When Ga3AsP2O12 (space group C2) (+0.8% biaxial strain in the (100) plane) is calculated with r2SCAN, the unit-cell edge length a is 8.574 angstrom, the lattice parameter b is 4.935 angstrom, the unit-cell parameter c is 11.29 angstrom, the density is 3.740 g cm⁻³, the nearest-neighbor distance averaged over all atoms is 1.624 angstrom and the minimum first-shell distance around O is 1.533 angstrom.
We ran r2SCAN on monoclinic VCuBr2F (space group P2/m, No. 10) and found that its unit-cell edge length a is 4.023 angstrom, its lattice parameter b is 3.646 angstrom, its unit-cell parameter c is 7.160 angstrom, its density is 4.763 g cm⁻³, its nearest-neighbor distance averaged over all atoms is 2.333 angstrom and its β (conventional cell) is 103.2 °.
We ran PBEsol on rhombohedral In5Sb4Bi (space group R3m, No. 160) (uniaxial strain ε = +1.5% along [0001]) and found that its unit-cell edge length a is 4.627 angstrom, its unit-cell parameter c is 57.58 angstrom, its density is 5.927 g cm⁻³, its nearest-neighbor distance averaged over all atoms is 2.842 angstrom, its minimum first-shell distance around Sb is 2.837 angstrom and its longest center-to-vertex distance in the Sb coordination polyhedron is 2.847 angstrom.
When monoclinic ordered NiGe0.5Si0.5 (space group P2_1/m, No. 11) (-0.8% isotropic strain within the (100) plane) is calculated with PBEsol, the unit-cell edge length a is 5.228 angstrom, the lattice parameter b is 3.386 angstrom, the unit-cell parameter c is 5.595 angstrom, the density is 7.315 g cm⁻³, the nearest-neighbor distance averaged over all atoms is 2.288 angstrom and the minimum first-shell distance around Ge is 2.323 angstrom.
When orthorhombic AgCuHgI4 (space group P222, No. 16) (+2.4% isotropic strain within the (100) plane) is calculated with PBE, the unit-cell edge length a is 6.095 angstrom, the lattice parameter b is 6.575 angstrom, the unit-cell parameter c is 6.693 angstrom, the density is 5.445 g cm⁻³, the nearest-neighbor distance averaged over all atoms is 2.708 angstrom and the minimum first-shell distance around Cu is 2.638 angstrom.
As measured, unstrained Fe2O3 (hematite, R-3c) has a density of 5.26 g/cm³ (specific gravity). We ran PBEsol on rhombohedral Fe2O3 (space group R-3c, No. 167) (-3% isotropic strain within the (0001) plane) and found that its unit-cell edge length a is 4.571 angstrom, its unit-cell parameter c is 13.70 angstrom, its density is 6.419 g cm⁻³, its nearest-neighbor distance averaged over all atoms is 1.852 angstrom, its minimum first-shell distance around Fe is 1.852 angstrom and its longest center-to-vertex distance in the Fe coordination polyhedron is 1.938 angstrom.
When orthorhombic ordered Hf0.5Ti0.5WO4 (space group Cmm2, No. 35) (-1.5% isotropic strain within the (001) plane) is calculated with PBE, the unit-cell edge length a is 6.755 angstrom, the lattice parameter b is 6.776 angstrom, the unit-cell parameter c is 6.035 angstrom, the density is 8.681 g cm⁻³, the nearest-neighbor distance averaged over all atoms is 1.982 angstrom and the minimum first-shell distance around Ti is 1.973 angstrom.
We ran PBEsol on monoclinic In2GaAl3P6 (space group Cm, No. 8) (uniaxial strain ε = +2% along [010]) and found that its unit-cell edge length a is 20.42 angstrom, its lattice parameter b is 4.038 angstrom, its unit-cell parameter c is 6.814 angstrom, its density is 3.538 g cm⁻³, its nearest-neighbor distance averaged over all atoms is 2.391 angstrom and its minimum first-shell distance around Ga is 2.337 angstrom.
When Al3B5N8 (space group Cm) (-2% uniaxial strain along [100]) is calculated with r2SCAN, the unit-cell edge length a is 9.481 angstrom, the lattice parameter b is 5.540 angstrom, the unit-cell parameter c is 4.823 angstrom, the density is 3.442 g cm⁻³, the nearest-neighbor distance averaged over all atoms is 1.632 angstrom and the minimum first-shell distance around B is 1.566 angstrom.
When trigonal ordered MoS0.5Se1.5 (space group P3m1, No. 156) (+1.5% isotropic strain within the (0001) plane) is calculated with PBE+D3(BJ), the unit-cell edge length a is 3.294 angstrom, the unit-cell parameter c is 12.48 angstrom, the density is 6.523 g cm⁻³, the nearest-neighbor distance averaged over all atoms is 2.497 angstrom, the minimum first-shell distance around Mo is 2.424 angstrom and the longest center-to-vertex distance in the Mo coordination polyhedron is 2.540 angstrom.
We ran r2SCAN on tetragonal ordered Sn0.5Ge0.5Se0.75Te0.25 (space group P4/mmm, No. 123) and found that its unit-cell edge length a is 5.912 angstrom, its unit-cell parameter c is 5.972 angstrom, its density is 5.944 g cm⁻³, its nearest-neighbor distance averaged over all atoms is 2.956 angstrom, its minimum first-shell distance around Se is 2.956 angstrom and its longest center-to-vertex distance in the Se coordination polyhedron is 2.986 angstrom.
When monoclinic AgCu5Sn2 (space group Pm, No. 6) (+3% isotropic strain within the (100) plane) is calculated with PBEsol, the unit-cell edge length a is 7.101 angstrom, the lattice parameter b is 4.432 angstrom, the unit-cell parameter c is 7.702 angstrom, the density is 9.173 g cm⁻³, the nearest-neighbor distance averaged over all atoms is 2.613 angstrom and the minimum first-shell distance around Sn is 2.638 angstrom.
When orthorhombic Ba2TiPbO6 (space group Amm2, No. 38) (+3% isotropic strain within the (001) plane) is calculated with r2SCAN, the unit-cell edge length a is 8.404 angstrom, the lattice parameter b is 6.129 angstrom, the unit-cell parameter c is 5.898 angstrom, the density is 6.840 g cm⁻³, the nearest-neighbor distance averaged over all atoms is 2.139 angstrom and the minimum first-shell distance around Ba is 2.796 angstrom.
We ran PBEsol on monoclinic Fe3CoPdNi (space group Cm, No. 8) (uniaxial strain ε = +1.2% along [001]) and found that its unit-cell edge length a is 8.003 angstrom, its lattice parameter b is 3.567 angstrom, its unit-cell parameter c is 5.147 angstrom, its density is 9.285 g cm⁻³, its nearest-neighbor distance averaged over all atoms is 2.497 angstrom and its minimum first-shell distance around Ni is 2.483 angstrom.
We ran PBE on orthorhombic LaTaN2F2 (space group Cmc2_1, No. 36) and found that its unit-cell edge length a is 3.852 angstrom, its lattice parameter b is 15.08 angstrom, its unit-cell parameter c is 6.195 angstrom, its density is 7.123 g cm⁻³, its nearest-neighbor distance averaged over all atoms is 2.094 angstrom and its minimum first-shell distance around La is 2.512 angstrom.
When monoclinic ordered Hf0.5Zr0.5O2 (space group P2_1/m, No. 11) is calculated with PBE, the unit-cell edge length a is 5.247 angstrom, the lattice parameter b is 3.609 angstrom, the unit-cell parameter c is 7.216 angstrom, the density is 8.111 g cm⁻³, the nearest-neighbor distance averaged over all atoms is 2.074 angstrom and the β (conventional cell) is 90.04 °.
We ran PBEsol on rhombohedral TiCrC2 (space group R-3m, No. 166) (-1.6% isotropic strain within the (0001) plane) and found that its unit-cell edge length a is 2.883 angstrom, its unit-cell parameter c is 14.57 angstrom, its density is 5.883 g cm⁻³, its nearest-neighbor distance averaged over all atoms is 2.042 angstrom, its minimum first-shell distance around Ti is 2.099 angstrom and its longest center-to-vertex distance in the Ti coordination polyhedron is 2.099 angstrom.
We ran PBEsol on rhombohedral GeTi3O8 (space group R3m, No. 160) (+2.4% isotropic strain within the (0001) plane) and found that its unit-cell edge length a is 5.967 angstrom, its unit-cell parameter c is 27.82 angstrom, its density is 1.999 g cm⁻³, its nearest-neighbor distance averaged over all atoms is 1.782 angstrom, its minimum first-shell distance around Ti is 1.788 angstrom and its longest center-to-vertex distance in the Ti coordination polyhedron is 1.827 angstrom.
We ran PBEsol on cubic perovskite SnHfO3 and found that its unit-cell edge length a is 4.094 angstrom, its density is 8.352 g cm⁻³, its nearest-neighbor distance averaged over all atoms is 2.217 angstrom, its minimum first-shell distance around Hf is 2.047 angstrom and its longest center-to-vertex distance in the Hf coordination polyhedron is 2.047 angstrom.
We ran r2SCAN on trigonal AgCuAl (space group P3m1, No. 156) and found that its unit-cell edge length a is 2.813 angstrom, its unit-cell parameter c is 6.462 angstrom, its density is 7.440 g cm⁻³, its nearest-neighbor distance averaged over all atoms is 2.611 angstrom, its minimum first-shell distance around Ag is 2.744 angstrom and its longest center-to-vertex distance in the Ag coordination polyhedron is 2.813 angstrom.
We ran r2SCAN+D3(BJ) on trigonal ordered GaSe0.75S0.25 (space group P3m1, No. 156) (-4.5% isotropic strain within the (0001) plane) and found that its unit-cell edge length a is 3.543 angstrom, its unit-cell parameter c is 32.59 angstrom, its density is 5.135 g cm⁻³, its nearest-neighbor distance averaged over all atoms is 2.379 angstrom, its minimum first-shell distance around Se is 2.399 angstrom and its longest center-to-vertex distance in the Se coordination polyhedron is 2.400 angstrom.
Measurements on CdF2 (Fm-3m) find a = 5.388 Å and a density of 6.382 g/cm³ (293 K). When fluorite CdF2 (space group Fm-3m) is calculated with r2SCAN, the unit-cell edge length a is 5.404 angstrom, the density is 6.332 g cm⁻³, the nearest-neighbor distance averaged over all atoms is 2.340 angstrom, the minimum first-shell distance around Cd is 2.340 angstrom and the longest center-to-vertex distance in the Cd coordination polyhedron is 2.340 angstrom.
When orthorhombic Sn6S5Se (space group Amm2, No. 38) (-3% isotropic strain within the (001) plane) is calculated with rev-vdW-DF2, the unit-cell edge length a is 12.03 angstrom, the lattice parameter b is 3.991 angstrom, the unit-cell parameter c is 11.78 angstrom, the density is 5.589 g cm⁻³, the nearest-neighbor distance averaged over all atoms is 2.655 angstrom and the minimum first-shell distance around Sn is 2.628 angstrom.
When ZrNbN2 (space group P3m1) is calculated with PBE, the unit-cell edge length a is 3.194 angstrom, the unit-cell parameter c is 15.52 angstrom, the density is 7.708 g cm⁻³, the nearest-neighbor distance averaged over all atoms is 2.243 angstrom, the minimum first-shell distance around Nb is 2.221 angstrom and the longest center-to-vertex distance in the Nb coordination polyhedron is 2.242 angstrom.
When orthorhombic ordered Ga0.5Al0.5N (space group Pmc2_1, No. 26) (uniaxial strain ε = -2% along [010]) is calculated with PBEsol, the unit-cell edge length a is 3.170 angstrom, the lattice parameter b is 5.333 angstrom, the unit-cell parameter c is 5.114 angstrom, the density is 4.791 g cm⁻³, the nearest-neighbor distance averaged over all atoms is 1.895 angstrom and the minimum first-shell distance around Ga is 1.936 angstrom.
When rhombohedral Hf5Al2C3 (space group R-3m, No. 166) is calculated with PBE, the unit-cell edge length a is 3.284 angstrom, the unit-cell parameter c is 51.10 angstrom, the density is 10.26 g cm⁻³, the nearest-neighbor distance averaged over all atoms is 2.411 angstrom, the minimum first-shell distance around C is 2.230 angstrom and the longest center-to-vertex distance in the C coordination polyhedron is 2.349 angstrom.
We ran r2SCAN on monoclinic ordered Hf0.375Ti0.625N (space group P2/m, No. 10) (+3% isotropic strain within the (001) plane) and found that its unit-cell edge length a is 5.512 angstrom, its lattice parameter b is 3.180 angstrom, its unit-cell parameter c is 9.972 angstrom, its density is 8.564 g cm⁻³, its nearest-neighbor distance averaged over all atoms is 2.177 angstrom and its minimum first-shell distance around Ti is 2.131 angstrom.
When unstrained GaSe (hexagonal, c = 23.86 polytype, R3m) is measured, a = 3.74, c = 23.86 Å. When unstrained GaSe (hexagonal, layered) is measured, the density is 5.03 g/cm³. We ran r2SCAN+D3(BJ) on 3R-GaSe (-1.2% isotropic strain within the (0001) plane) and found that its unit-cell edge length a is 3.709 angstrom, its unit-cell parameter c is 24.24 angstrom, its density is 5.129 g cm⁻³, its nearest-neighbor distance averaged over all atoms is 2.436 angstrom, its minimum first-shell distance around Ga is 2.428 angstrom and its longest center-to-vertex distance in the Ga coordination polyhedron is 2.444 angstrom.
We ran rev-vdW-DF2 on Ge2Ga2Te5 (space group P-3m1) and found that its unit-cell edge length a is 4.119 angstrom, its unit-cell parameter c is 16.55 angstrom, its density is 6.301 g cm⁻³ and its nearest-neighbor distance averaged over all atoms is 2.839 angstrom.
When Cu6Ir3Pt (space group P-6m2) (-2.4% biaxial strain in the (0001) plane) is calculated with PBEsol, the unit-cell edge length a is 2.584 angstrom, the unit-cell parameter c is 21.61 angstrom, the density is 15.32 g cm⁻³, the nearest-neighbor distance averaged over all atoms is 2.542 angstrom, the minimum first-shell distance around Cu is 2.514 angstrom and the longest center-to-vertex distance in the Cu coordination polyhedron is 2.649 angstrom.
When trigonal TaSiC2 (space group P3m1, No. 156) is calculated with PBEsol, the unit-cell edge length a is 3.195 angstrom, the unit-cell parameter c is 5.516 angstrom, the density is 7.935 g cm⁻³, the nearest-neighbor distance averaged over all atoms is 1.956 angstrom, the minimum first-shell distance around Ta is 2.046 angstrom and the longest center-to-vertex distance in the Ta coordination polyhedron is 2.161 angstrom.
We ran PBE on Ta2NbSbO10 (space group Pm) (+2% uniaxial strain along [100]) and found that its unit-cell edge length a is 3.971 angstrom, its lattice parameter b is 3.871 angstrom, its unit-cell parameter c is 13.08 angstrom, its density is 6.082 g cm⁻³, its nearest-neighbor distance averaged over all atoms is 1.909 angstrom and its minimum first-shell distance around Ta is 1.846 angstrom.